Benchmark for BF3 (P-1)

Volume. Calculations give 14.8 Å³/atom with HSE06+D3. Measurements give 14.54 Å³/atom (diffraction).